DFT results

Q: What does HISS give for Ag2BiO3 (Pnn2) (remark: doubtful)?
A: The calculated largest energy gap near the Fermi level is 1.963 eV.
When it is measured, the optical gap is 1.25 eV (roughly, at an unstated temperature, by spectroscopic ellipsometry, on a polycrystal).

Task: estimate the AM05 result for Pb substituting for Li (site 1 of 3) in Li5ReO6 (C2/m) (1 in 20) (remark: doubtful).
Answer: calculated largest energy gap near the Fermi level 1.143 eV